| Formula | Space group | Functional | Remark | net spin moment [Bohr magnetons per atom] | observed |
|---|---|---|---|---|---|
| Mn2TiO6 | P42/mnm | r2SCAN+U | - | 0.0 | - |
| Sr4ZnO5 | Pnma | r²SCAN | - | 0.0 | - |
| Zr2IrSn | Pnma | r²SCAN | - | 0.0 | - |
| LaScSiO5 | P-1 | r²SCAN | - | 0.0 | - |
| Fe2Al2Si3 | C2/m | r²SCAN | the magnetic order is undecided | 0.0 | - |
| Si2CO6 | Ima2 | r2SCAN+rVV10 | - | 0.0 | - |
| Zn3Sc2N4 | P3m1 | r²SCAN | - | 0.0 | - |
| Mn2TeO6 | Pbcn | r²SCAN | - | 0.0 | - |
| Y4CoSi2 | Pm | r²SCAN | - | 0.2 | - |
| VNiSi | Pnma | r²SCAN | - | 0.0 | - |
| KSrHfNbO6 | F-43m | r²SCAN | - | 0.0 | - |
| tungsten diiodide dioxide | I4/m | r2SCAN+D4 | - | 0.0 | - |
| CoNbF6 | I4/mmm | r2SCAN+U | the magnetic order is undecided | 0.4 | - |
| NaCrTe2 | P63/mmc | r²SCAN | - | 0.0 | NaCrTe2 (P-3m1): saturation moment per atom 0.65 μB (single crystal, in a saturating field, 2 K, SQUID magnetometry) |
| Li3MgNi3RuO8 | P2 | r2SCAN+U | - | 0.0 | - |
| Mn2Cu3Ga | P-3m1 | r²SCAN | - | 0.0 | - |